formula; symmetry; system; functional; remark; result; experiment
MoN2; P-6m2; at 16 GPa; TASK; -; computed minimum direct energy gap 1.463 eV; -
BaAgP; Cmcm; -; DFT-PBEsol; -; volume per atom 25.0 Å³ per atom; BaAgP (P63/mmc): volume 25.76 Å³/atom (diffraction)
CuO; P42/mmc; uniaxially strained by -1.2% along [001]; DFT-PBEsol; -; volume per atom 10.7 Å³ per atom; unstrained CuO (C2/c): volume 10.13 Å³/atom (diffraction)
Sn2GeSi5; Cmm2; -; DFT (LDA); -; "modulus of rigidity (Hill average) 50.25 GPa; E_VRH 123.9 GPa; Voigt-Reuss-Hill Poisson ratio ν_VRH 0.232; HV (empirical estimate) 7.588 GPa; longitudinal wave speed cL in a polycrystal 5.926 km/s"; -
CrC; Fm-3m; (110) in-plane biaxial strain of +1.6%, no out-of-plane cell relaxation; SOGGA; -; lowest q = 0 optical phonon frequency ν_opt (minus sign if imaginary) 462.3 cm-1; -
Cs2InGaH4; Amm2; -; DFT (r2SCAN); -; hole effective mass mh* harmonically averaged over directions 0.241 m₀; -
BaCN2; R-3m; -; DFT-PBEsol; -; volume per atom 19.9 Å³ per atom; -
NaScGeO4; I-4; -; r2SCAN+rVV10; -; enthalpy of formation -2.49 eV/atom; -
AgCdICl2; Cm; -; DFT-PBEsol; -; electron effective mass 0.28 m₀; -
α-cristobalite GeO2; P41212; under biaxial strain of +1% in the (110) plane; DFT (r2SCAN); -; "lattice parameter a 4.994 angstrom; lattice constant c 7.185 angstrom; volumetric mass density 3.879 g cm⁻³; average nearest-neighbour interatomic distance 1.745 angstrom; smallest first-neighbour distance of germanium 1.745 angstrom; d_max from Ge to its first coordination shell 1.746 angstrom"; "unstrained GeO2 (phase not stated): density 4.28 g/cm³; unstrained GeO2 (α-cristobalite type, P41212): a = 4.99, c = 7.06 Å"
BaCd2Ge2; I4/mmm; -; BEEF-vdW; -; volume per atom 26.7 Å³ per atom; volume 25.03 Å³/atom (298 K, diffraction)
SnSi6C; P-42m; +2.4% biaxial strain in the (001) plane; hybrid DFT (HSE06); -; volume per atom 19.0 Å³ per atom; -
Hf4PdIn; P2/m; -; DFT (LDA); -; computed band gap 0.00 eV; -
CsK2Cl3; P-3m1; -; DFT (LDA); -; computed band gap 4.50 eV; -
Al3BN3Sb; P3m1; -; BLYP; -; density of states N(E) averaged over approximately EF ± 0.2 eV 0.117 states/eV per atom; -
VPd2Pt; P4/mmm; under biaxial strain of -1.6% in the (100) plane; DFT (r2SCAN); -; total magnetic moment per atom 0.34 μB/atom; -
CaClI; C2/m; at 2 GPa; HSE06+D3; -; "lattice parameter a 13.54 angstrom; b 4.262 angstrom; lattice constant c 7.198 angstrom; volumetric mass density 3.523 g cm⁻³; average nearest-neighbour interatomic distance 2.833 angstrom; smallest first-neighbour distance of iodine 3.076 angstrom"; -
CdZrN2; R-3m; -; DFT (LDA); -; lowest q = 0 optical phonon frequency ν_opt (minus sign if imaginary) 80.62 cm-1; -
PdNO2F6; Cmmm; at 1.5 GPa; rVV10; -; volume per atom 12.1 Å³ per atom; -
Cu2InAlS4; I-4; -; r2SCAN+D3(BJ)-ATM; -; enthalpy of formation -0.85 eV/atom; -
VIrGe; F-43m; -; DFT (r2SCAN); -; "hole effective mass mh* harmonically averaged over directions 0.808 m₀; modulus of rigidity (Hill average) 75.43 GPa; E_VRH 201.7 GPa; single-crystal elastic constant C11 277.6 GPa; single-crystal elastic constant C12 170.8 GPa"; -
Sc3AlN4; I4/mmm; at 5 GPa; DFT-PBEsol; -; computed minimum direct energy gap 0.201 eV; -
YNbO4; P2/c; uniaxially strained by -1.2% along [100]; hybrid DFT (HSE06); without LO-TO splitting; ω_max(Γ) 831 cm-1; unstrained YNbO4 (M fergusonite (monoclinic), C2/c): highest zone-centre phonon 815 cm⁻¹ (powder, Raman-active modes only, Raman spectroscopy)
A15 Ta3Au; -; (001) in-plane biaxial strain of +1%, no out-of-plane cell relaxation; EAM (force field); -; "elastic strain energy 4.833 meV per atom; mean in-plane stress (negative in compression) 4.033 GPa"; -
Ti2GaN; R3m; -; WC; doubtful: it includes the strain energy of another functional's geometry; enthalpy of formation -1.32 eV/atom; -
SrCa2F6; P-31m; +1.6% biaxial strain in the (0001) plane; MN15-L; -; computed minimum direct energy gap 6.257 eV; -
La4P3Se; I4/mmm; on the lattice of Y4P3Se; hybrid DFT (HSE06); -; density of states N(E) averaged over approximately EF ± 0.2 eV 0.189 states/eV per atom; -
Ba2OsH6; Fm-3m; -; r2SCAN+D3(BJ)-ATM; -; static dielectric constant 10.4; -
Ag3AuSn; Cm; -; DFT-PBEsol; -; B0 112 GPa; -
TiMo2Ga; P4/mmm; -; r2SCAN+SOC; -; enthalpy of formation -0.20 eV/atom; -
NaLuO2; P63/mmc; +2% uniaxial strain along [1-100]; DFT-PBEsol; -; volume per atom 13.3 Å³ per atom; -
Sc2GaN3; Pmmm; using the Sc2InN3 cell parameters; SCAN0; -; computed band gap 2.55 eV; -